First-principles data

MnS (I-4m2), +1% equibiaxial strain in (001) by DFT (PBE) -> net moment 0.0 μB/atom
W5Mo2 (Fmmm) by DFT (PBE) -> lattice constant a 3.178 Å, lattice constant b 4.493 Å, lattice constant c 31.50 Å, density 16.40 g/cm³, mean distance to the nearest neighbour 2.751 Å, shortest distance from Mo to its first shell of neighbours 2.749 Å
MoSSe (P-6m2), [1-100] axis strained uniaxially by -1.6% by CHGNet 0.3.0+D3(BJ) (machine-learned potential) -> volume 18 Å³/atom
HfNbSi4 (F222) by DFT (PBE) -> energy of formation -0.5 eV/atom
LiPt4Au2Cd (Pmmm) by PET-MAD-S 1.6 (machine-learned potential) -> energy of formation -0.2 eV/atom
Al3PAs2 (Imm2), at 3 GPa by DFT (PBEsol) (remark: without LO-TO splitting) -> top optical phonon 438 cm-1
Li2FeSe3 (Cm) by DFT (PBE) (remark: doubtful: it includes the strain energy of another functional's geometry) -> energy of formation -0.6 eV/atom
cubic Na3SbSe4, +2% equibiaxial strain in (001) by GW (G0W0 from PBE) -> calculated band gap 2.1 eV
Mn3Se2 (P4mm), +6.75% [100]/[001] shear strain by DFT (PBE) -> calculated band gap 0.0 eV
CdZnO2 (Pmc21) by DFT (PBEsol) -> volume 14 Å³/atom
Ag2CuAl9 (P4/mmm) by EAM (force field) -> volume 16 Å³/atom
AuSb2 (Fm-3m) by DFT (PBEsol) -> density 9.414 g/cm³, mean distance to the nearest neighbour 2.933 Å, lattice constant a 6.774 Å, mean distance from the Sb site to its 4 nearest neighbours 2.933 Å; vs measured: a = 6.656 Å (diffraction); AuSb2 (aurostibite, pyrite type, Pa-3): density = 9.98 g/cm³ (synthetic material)
ZrSiC2 (Cm) by SevenNet-0 (machine-learned potential) (remark: without LO-TO splitting) -> top optical phonon 752 cm-1
Ti3SiO8 (P2/m), (001) in-plane biaxial strain of -3.6%, no out-of-plane cell relaxation by DFT (PBE) -> hole mass (harmonic mean over directions) 4.097 m_e
In2GaAlP4 (R3m) by B3LYP -> calculated band gap 2.0 eV; vs measured: Al0.25Ga0.25In0.5P (alloy, F-43m): band gap = 2.25 eV (disordered alloy, at direct-indirect crossover composition)
K3Mo2O7Br (P63/mmc) by TPSS (remark: doubtful: it includes the strain energy of another functional's geometry) -> energy of formation -2.0 eV/atom
C15 Au2Na by PET-MAD-S 1.6 (machine-learned potential) -> shear modulus (Hill average) 27.58 GPa, Young's modulus (Hill average) 73.65 GPa, elastic constant C11 99.38 GPa, elastic constant C12 62.03 GPa, elastic constant C44 35.82 GPa, Poisson's ratio (Hill average) 0.335
TaVCN (P31m), [11-20] axis strained uniaxially by -0.75% by DFT (r2SCAN) -> density of states within about 0.4 eV of the Fermi level 0.600 states/eV per atom, energy relative to the unstrained cell 0.910 meV/atom, uniaxial stress, positive in tension -3.721 GPa
TiSiC2 (R3m) by DFT (PBEsol) -> static permittivity 20
TaW4Ti3 (Cmmm) by EAM (force field) -> shear modulus (Hill average) 82.71 GPa, Young's modulus (Hill average) 216.5 GPa, Poisson's ratio (Hill average) 0.309, longitudinal speed of sound in a polycrystal 4.772 km/s, transverse speed of sound in a polycrystal 2.510 km/s, elastic Debye temperature 326.6 K
ordered In0.5Sc0.5N (P-4m2) by DFT (PBEsol) -> calculated band gap 1.2 eV
MnFeCo (I4mm) by vdW-DF-cx -> net moment 0.0 μB/atom
NbReSe2Te2 (P3m1) by DFT-LDA (remark: doubtful: it includes the strain energy of another functional's geometry) -> energy of formation -0.3 eV/atom
Pt4AgZnIn2 (P4/mmm) by DFT (PBE) -> density of states within about 0.2 eV of the Fermi level 0.239 states/eV per atom
PFeNi2O6 (R3) by DFT (PBE) (remark: doubtful) -> lattice constant c 13.67 Å
Sr2ZrGeO6 (Fm-3m) by PBEsol+U -> volume 12 Å³/atom
InLiO (P4/mmm) by DFT (PBE) -> energy of formation -1.1 eV/atom
Ga4C (P-43m) by DFT-LDA -> energy of formation 0.5 eV/atom
CdZnSSe (P3m1), at 2 GPa by DFT (PBEsol) -> calculated smallest direct gap 0.633 eV; vs measured: Cd0.5Zn0.5S0.5Se0.5 (wurtzite, P63mc): band gap = 2.45 eV (film, 300 K, optical transmission)
PbCdSSe (P3m1) by PET-MAD-S 1.6 (machine-learned potential) -> volume 25 Å³/atom
Hg4ZnS2Te3 (R3m) by Stillinger-Weber (force field) -> lowest optical phonon at the zone centre (negative if imaginary) 24.51 cm⁻¹
PbHgTe2 (P3m1) by DFT (PBEsol) (remark: without LO-TO splitting) -> top optical phonon 134 cm-1